compound & space group & system & method & remark & V/N [Å³ per atom] & observed \\
\hline
rhombohedral Ge1 Si5 & R32 & - & PET-OMat-S (machine-learned potential) & - & 20.9 & - \\
orthorhombic Al3 Au3 Sc1 Zr2 & Amm2 & - & PBEsol & - & 18.2 & - \\
orthorhombic Ni1 O1 Zr3 & Cmcm & ε$_{biax}$ = -3% in the (001) plane & PBEsol & - & 15.0 & - \\
tetragonal Ni1 Pt2 Ta1 & I4/mmm & - & BEEF-vdW & - & 14.9 & - \\
monoclinic Au4 K4 Si1 Sn1 & C2 & - & r2SCAN & - & 28.1 & - \\
trigonal Cs6 O1 Se2 & P$\bar{3}$m1 & - & PBEsol & - & 37.0 & - \\
Bi2GeO5 & Cmc21 & -1% biaxial strain in the (100) plane & PET-OMAD-S (machine-learned potential) & - & 14.2 & unstrained Bi2GeO5 (Cmc21): volume 14.46 Å³/atom (diffraction) \\
tetragonal chromium monoselenide & I$\bar{4}$m2 & - & LDA & - & 19.4 & CrSe (P63/mmc): volume 17.97 Å³/atom (diffraction) \\
hexagonal Co3 Ni1 & P6$_{3}$/mmc & uniaxial strain ε = -2.4% along [1$\bar{1}$00] & MEAM (force field) & - & 10.9 & - \\
ReSTe & F-43m & +3% biaxial strain in the (111) plane & PBEsol & - & 21.9 & unstrained ReSTe (F-43m): volume 21.11 Å³/atom (296 K, diffraction) \\
monoclinic C6 F1 I2 N3 O6 & C2 & pressurized to 1 GPa & r2SCAN+D3(BJ) & - & 15.0 & - \\
tetragonal Cl5 Mn1 Tl3 & I4/mcm & - & r2SCAN & - & 28.8 & - \\
monoclinic Hf5 La1 N4 & C2/m & - & PET-OMat-S (machine-learned potential) & - & 15.4 & - \\
MoPt3 & Pm-3m & - & HSE12s & - & 15.3 & - \\
rhombohedral vanadium(II) oxide & R$\bar{3}$m & initial space group C2/m & r2SCAN & - & 8.7 & VO (Fm-3m): volume 8.57 Å³/atom (diffraction) \\
tetragonal Ag3 Sb1 Sn2 & P4/mmm & - & r2SCAN & - & 22.0 & - \\
orthorhombic Ba3 N3 V1 & Cmcm & - & PBEsol & - & 21.1 & - \\
triclinic C$_{20}$H$_{20}$S$_{2}$ & P$\bar{1}$ & pressurized to 0.5 GPa & PET-MAD-S 1.6+D3(BJ) (machine-learned potential) & doubtful: it relaxed to a cell whose proportions differ from the given one's by over 8% & 8.9 & C20H20S2 (P-1) at ambient pressure: volume 10.03 Å³/atom (300 K, diffraction) \\
monoclinic As1 Cu3 S4 & Pc & - & PBEsol & doubtful: it relaxed to a cell whose proportions differ from the given one's by over 8% & 17.5 & As1 Cu3 S4 (Pmn21): volume 18.37 Å³/atom (diffraction) \\
tetragonal As2 Ga5 N3 & I4/mmm & - & r2SCAN & - & 14.1 & - \\
cubic Ru2 Sc1 & Fd$\bar{3}$m & - & vdW-DF-cx & - & 15.9 & - \\
Hg3STe2 & P1 & - & PBEsol & - & 28.0 & - \\
trigonal zinc antimonate & P$\bar{3}$1m & - & N12 & - & 11.5 & ZnSb2O6 (P42/mnm): volume 11.19 Å³/atom (diffraction) \\
Mg3Nb6O11 & P-3m1 & -2.25% biaxial strain in the (0001) plane & MACE-MPA-0 (machine-learned potential) & - & 11.9 & unstrained Mg3Nb6O11 (P-3m1): volume 11.80 Å³/atom (diffraction) \\